DFT results

Calculations on β-quartz silicon dioxide (+1.5% biaxial strain in the (10-10) plane) with PBE yield a direction-averaged in-plane stress σip (positive for tension) of 3.108 GPa. Calculations on ZnSiN2 [P3m1] with MACE-MPA-0 (machine-learned potential) yield an arithmetic mean of the Voigt and Reuss shear moduli of 87.13 GPa, an E_Hill of 222.3 GPa, a single-crystal elastic constant C11 of 289.1 GPa, a single-crystal elastic constant C12 of 105.1 GPa, a single-crystal elastic constant C13 of 76.16 GPa and a single-crystal elastic constant C33 of 401.6 GPa. Calculations on Ge3NiSi3Ti5 [Imm2] with LDA (remark: doubtful: it includes the strain energy of another functional's geometry) yield an enthalpy of formation of -0.4 eV per atom. Calculations on CoFeO2 [P4/mmm] with LAK (remark: not the ground state) yield a magnetization M of 1.8 μB/atom. With PBE, we obtain for Li2MnS4Sn [I-42m] (remark: doubtful) a hole effective mass mh* harmonically averaged over directions of 0.678 m0. Calculations on GeHfO6Sr2 [Fm-3m] with r2SCAN yield a hole effective mass mh* harmonically averaged over directions of 1.166 m0. Calculations on alpha-elemental tin (+1.6% uniaxial strain along [001]) with PBE (remark: without LO-TO splitting) yield a highest Γ-point phonon frequency of 180 cm^-1. As measured, Sn (alpha (diamond cubic), Fd-3m) has a highest zone-centre phonon of 196.7 cm⁻¹ (film, 300 K, Raman mapping). Calculations on HfNb2O8Zr [P2/m] with BLYP yield a calculated band gap of 0.0 eV. With SevenNet-l3i5 (machine-learned potential), we obtain for trigonal tellurium a K0 of 25 GPa. In the lab, it shows a bulk modulus of 22 GPa (trigonal). With Stillinger-Weber (force field), we obtain for HgS6Te2Zn7 [P3m1] a lowest optical phonon frequency at Γ (imaginary shown as negative) of 26.73 cm^-1. With PBEsol, we obtain for CoIn2Ni [P4/mmm] a single-crystal elastic constant C12 of 121.4 GPa, a single-crystal elastic constant C13 of 123.7 GPa, a single-crystal elastic constant C33 of 188.8 GPa, a single-crystal elastic constant C44 of 79.86 GPa, a largest on-site spin moment of 0.717 Bohr magnetons and a νH of 0.331. Calculations on Co2Cu3Ir2Ni [P1] (+1.6% biaxial strain in the (001) plane) with LAK yield a magnetization M of 0.8 μB/atom. With r2SCAN, we obtain for cubic perovskite lead metastannate a calculated density of 9.136 g cm⁻³, a nearest-neighbor distance averaged over all atoms of 2.209 angstrom, a unit cell dimension a of 4.081 angstrom and an average of the 6 shortest interatomic distances from the Sn site of 2.040 angstrom. As measured, PbSnO3 (phase not stated) has a density of 8.1 g/cm³. Calculations on Br3Cs2H3Pb2 [Pmm2] with PBEsol yield a calculated density of 4.538 g cm⁻³, a nearest-neighbor distance averaged over all atoms of 2.619 angstrom, a unit cell dimension a of 4.747 angstrom, a cell length b of 7.477 angstrom, a c-axis lattice parameter of 9.514 angstrom and an average of the 2 shortest interatomic distances from the H site of 2.288 angstrom. With r2SCAN+rVV10, we obtain for AuInLiSn [F-43m] (remark: doubtful: it includes the strain energy of another functional's geometry) an enthalpy of formation of -0.2 eV per atom. With SevenNet-l3i5 (machine-learned potential), we obtain for CuFI2V [C2/m] a V/N of 24 Å³ per atom.